First-principles data

DFT-PBEsol predicts that Fe6CoPd3Ni2 in P4mm has a C13 of 174.8 GPa, a C33 of 283.6 GPa, a C44 of 121.2 GPa, a maximum site-projected spin moment of 2.916 Bohr magnetons and a νH of 0.313.
DFT-PBEsol gives a neutral Ge-on-Pd antisite (site 2 of 4) in Zr2Pd9Ge in P4/mmm (24-atom cell, from the pure elements) a ΔEf of 1.67 eV.
optB88-vdW predicts that the (110) YMg5Ba4 surface in P4/mmm (8.7 Å thick film) has a theoretical band gap Eg of 0.00 eV.
BEEF-vdW predicts that the (110) CrCs4Te4 surface in I-42m (5.3 Å thick film) has a net magnetization of 0.22 Bohr magnetons per atom.
DFT (r2SCAN) gives InPO4 in I-4 (remark: doubtful) a direction-averaged hole mass mh (harmonic mean) of 4.312 m_0.
r2SCAN+rVV10 gives the point defect Cr_Zn in ZnTe in P6_422 (1 out of 12) a cell spin magnetic moment of 4 Bohr magnetons and a maximum site-projected spin moment of 3.838 Bohr magnetons.
PET-MAD-S 1.6 (machine-learned potential) predicts that the point defect Ge_In in In2CuLiSe4 in I-42m (1 out of 8) has a substitution energy of 1.68 eV.
MS0 predicts that Ge substituting for Sb in RhSbSe in P213 (1 in 16) (remark: doubtful: it includes the strain energy of another functional's geometry) has a substitution energy of 0.97 eV.
SevenNet-l3i5 (machine-learned potential) gives GaIn2Zn2Ge in P1 (remark: doubtful: it relaxed to a cell whose proportions differ from the given one's by over 8%) a cell volume per atom of 20.9 A^3/atom.
optB88-vdW gives the (10-10) Zn2Au2MgBa surface in P-3m1 (15.6 Å thick film) a work function φ of 4.08 eV.
vdW-DF-cx predicts that the (110) surface of Ti2Rh in I4/mmm (10.7 Å film) has a theoretical band gap Eg of 0.00 eV. In experiments on bulk Ti2Rh (phase not stated), the band gap is 0 eV (a metal, no gap).
hybrid DFT (HSE06) predicts that the (010) LuHOSe surface in P2_1/m (3.9 Å thick film) has a theoretical smallest valence-to-conduction band gap at the same k-point of 3.962 eV.
HISS predicts that the (110) PtCoFe2B2 surface in Fmm2 (7.4 Å thick film) has a theoretical band gap Eg of 0.00 eV.
BEEF-vdW gives Ni5As2 in Ibam a N(E) within ~0.4 eV of EF of 0.659 states/eV per atom.
DFT (r2SCAN) gives the (11-20) Zn2CdSe3 surface in P3m1 (6.1 Å thick film) a theoretical smallest valence-to-conduction band gap at the same k-point of 2.184 eV.
DFT-PBEsol gives the point defect Bi_Ti (site 2 of 2) in Ti3La4O12 in R-3 (1 out of 6) a cell spin magnetic moment of 1 Bohr magnetons and a maximum site-projected spin moment of 0.179 Bohr magnetons.
rev-vdW-DF2 gives Zr3TiSe12 in Cm an E_f of -1.03 eV/atom.
DFT (r2SCAN) gives the (110) Ga2ZnIr3 surface in P4/mmm (6.4 Å thick film) an E_surf of 1.84 J/m2.
SG4 gives the point defect V_Hf^{×} in SnHfS2 in R-3m (36-atom simulation cell, with respect to the elemental phases) (remark: doubtful: it includes the strain energy of another functional's geometry) a ΔEf of 3.94 eV.
DFT-PBEsol predicts that the point defect Zn_Cu in stannite CdCu2SiTe4 in I-42m (1 out of 8) (remark: doubtful) has a substitution energy of 0.00 eV.
DFT (r2SCAN) gives HgCd5Se6 in P31m a crystal density of 5.888 g/cm^3, a mean nearest-neighbour (NN) spacing of 2.659 Å, a lattice parameter a of 7.531 Å, a c lattice constant of 7.099 Å, a mean Cd–neighbor distance (4 nearest neighbors) of 2.659 Å and a mean Hg–neighbor distance (4 nearest neighbors) of 2.682 Å.
WC predicts that the point defect H_O (site 1 of 2) in PbBi2CdO6 in R3 (1 out of 24) (remark: doubtful: it includes the strain energy of another functional's geometry) has a substitution energy of 2.90 eV.
HLE17 predicts that B5N3P2 in Imm2 has a theoretical largest energy gap near the Fermi level of 1.132 eV and a theoretical occupied-unoccupied gap of 1.132 eV.
HISS predicts that D024 Pd3Zr in P6_3/mmc has a cell volume per atom of 15.9 A^3/atom. Experiment gives it a volume of 15.74 Å³/atom (diffraction).
PET-OMAD-S (machine-learned potential) gives Ta3ZrMg5 in Imm2 a B0 of 64 GPa.
hybrid DFT (HSE06) gives the point defect Cu_i^{×} in Mo3TaS3Se5 in P3m1 (36-atom supercell) a N(E) within ~0.4 eV of EF of 0.143 states/eV per atom.
DFT (r2SCAN) predicts that the (110) surface of MoNi2Al in P4/mmm (5.7 Å film) has a mean nearest-neighbour (NN) spacing of 2.428 Å, a vertical distance between the film's topmost and bottommost nuclei of 4.226 Å and a smallest interatomic separation of 2.341 Å.
DFT-PBEsol predicts that ordered Cd0.2Zn0.8Te in I-4 has a B0 of 48 GPa.
DFT (r2SCAN) predicts that the (10-10) surface of Sr2Ni4GeSi in P-3m1 (10.5 Å film) (remark: doubtful) has a N(E) within ~0.2 eV of EF of 0.595 states/eV per atom.
HSE12 predicts that Te substituting for Sn in Ca2SnO4 in Pbam (1 in 8) has a theoretical largest energy gap near the Fermi level of 2.942 eV and a theoretical occupied-unoccupied gap of 2.942 eV. Measurements on undoped Ca2SnO4 (Pbam) find a band gap of 5.05 eV.
BLYP gives the point defect Ru_Hf^{×} in NiRuHfSi2 in I-4m2 (25-atom simulation cell, with respect to the elemental phases) (remark: doubtful: it includes the strain energy of another functional's geometry) a ΔEf of 2.31 eV.
rev-vdW-DF2 gives orthorhombic SnS in Pnma a cell volume per atom of 24.6 A^3/atom. Measurements on it find a volume of 24.31 Å³/atom (diffraction).